According to PBEsol+U, BaTaO$_3$ in Pm$\bar{3}$m, no. 221 has a density of states within about 0.2 eV of the Fermi level of 0.229 states/eV per atom.

At the r2SCAN level, indium digermanate in P4$_3$2$_1$2, no. 96 shows a lowest optical phonon at the zone centre (negative if imaginary) of 60.45 cm⁻¹, a mean electronic relative permittivity of 3.836, a long-wavelength refractive index (mean over directions) of 1.958 and a birefringence (extraordinary less ordinary index) of 0.002.

According to LAK, rhombohedral perovskite LaCuO$_3$ (+2% uniaxial strain along [11-20]) has a computed band gap of 0.00 eV.

At the r2SCAN level, SrMgO$_4$ in C2, no. 5 (+0.5% biaxial strain in the (100) plane) shows a hole mass (harmonic mean over directions) of 1.820 m_e, a median energy of the optical transitions of 10.12 eV, an energy relative to the unstrained cell of 0.240 meV/atom and a mean in-plane stress, positive in tension of 0.975 GPa.

At the HSE06 level, Ca2Ni3CuGaSi in P3m1 shows a computed band gap of 0.00 eV.

At the HSE06 level, Li$_6$TaBiO$_8$ in Fmm2, no. 42 (-1% uniaxial strain along [010]) shows a mean electron effective mass of 1.06 electron masses.

At the HSE03 level, TaRuCoGa in P$\bar{4}$3m, no. 215 shows a computed band gap of 0.00 eV.

According to PET-OMat-S (machine-learned potential), Pb$_2$Hg$_4$SSe$_5$ in P3m1, no. 156 (remark: without LO-TO splitting) has a highest zone-center phonon frequency of 184 cm⁻¹.

According to HSE06, Cr$_2$OTeI$_2$ in Pmmn, no. 59 (at 1 GPa) has a computed band gap of 0.00 eV.

According to rVV10, MgPt5Sn in P4/mmm has a volume of 17.9 Å³ per atom.

At the r2SCAN level, C13H16Ru in P212121 (at 8 GPa) shows a mean electron effective mass of 3.76 electron masses.

At the PET-OMat-S (machine-learned potential) level, V$_2$Mn$_3$Al in P4/mmm, no. 123 shows a shear modulus (Hill average) of 97.08 GPa, a Young's modulus (Hill average) of 238.3 GPa, an elastic constant C11 of 288.4 GPa, an elastic constant C12 of 64.81 GPa, an elastic constant C13 of 75.68 GPa and an elastic constant C33 of 301.2 GPa.

At the OFR2 level, W5CoRu5Pt in Imm2 (remark: doubtful: it includes the strain energy of another functional's geometry) shows a formation energy of 0.02 eV per atom.

Experimentally, C16H10HgN4O2 (P-1) at ambient pressure has a volume of 10.44 Å³/atom (85 K, diffraction). At the r2SCAN+D3(BJ) level, C16H10HgN4O2 in P-1 (at 1.5 GPa) shows a volume of 9.5 Å³ per atom.

At the PBEsol level, MgZnPbTiO6 in R3 (on the lattice of MgZnPbMnO6) shows a mean electron effective mass of 0.46 electron masses.

According to vdW-DF2, FeCo$_4$Pt$_6$Rh in Pmm2, no. 25 has a density of states within about 0.4 eV of the Fermi level of 1.215 states/eV per atom, a spin polarisation near the Fermi level of -33.74 % and a largest spin moment on one atom of 2.812 μB.